ZrTi$_{2}$C$_{3}$ (P$\bar{3}$m1) / SevenNet-0 (machine-learned potential) / cell volume per atom 11 Å^3/atom
rock-salt CsF (Fm-3m), at 1 GPa / DFT-PBE / harmonic mean of the directional hole effective masses 1.991 m0 / G$_{Hill}$ 10.39 GPa / VRH Young's modulus 27.51 GPa / elastic tensor component C$_{11}$ 48.06 GPa / elastic tensor component C$_{12}$ 14.94 GPa; vs experimental value: CsF (Fm-3m) at ambient pressure: C11 50.8 GPa (300 K); CsF (NaCl structure, Fm-3m) at ambient pressure: shear modulus 9.61 GPa (polycrystal, 298 K, Voigt-Reuss-Hill average of single-crystal constants, from single-crystal elastic constants), Young's modulus 25.41 GPa (polycrystal, 298 K, Voigt-Reuss-Hill average of single-crystal constants, from single-crystal elastic constants), C12 13.8 GPa (single crystal, 298 K, adiabatic, ultrasonic)
HfTaCN (P3m1) / SevenNet-l3i5 (machine-learned potential) / cell volume per atom 12 Å^3/atom
Rb$_{3}$KBr$_{4}$ (Pm$\bar{3}$m) / DFT-PBE / formation energy referenced to the Fm$\bar{3}$m phases of KBr and RbBr 5.213 meV/atom
B2 ruthenium monosilicide, +1.5% axial strain along [110] at fixed cross-section / PET-OMAD-S (machine-learned potential) / frequency of the lowest Γ-point optical mode (negative values denote imaginary frequencies) 210.1 cm-1
alpha-ditantalum carbide (P$\bar{3}$m1) / DFT-r2SCAN / ab-plane ρ × λ 24.07 10⁻¹⁶ Ω m² / ρ × λ parallel to the c axis 19.66 10⁻¹⁶ Ω m²
fluorite CdF2 (Fm-3m), +2.25% biaxial strain in the (001) plane, other dimensions held / DFT-PBE / theoretical lowest direct bandgap 3.292 eV; vs experimental value: unstrained CdF2 (Fm-3m): smallest direct gap 8.4 eV
half-Heusler TiPtGe, under 3 GPa / PET-OMAD-S (machine-learned potential) (remark: without LO-TO splitting) / highest-frequency Γ mode without LO–TO splitting 255 cm-1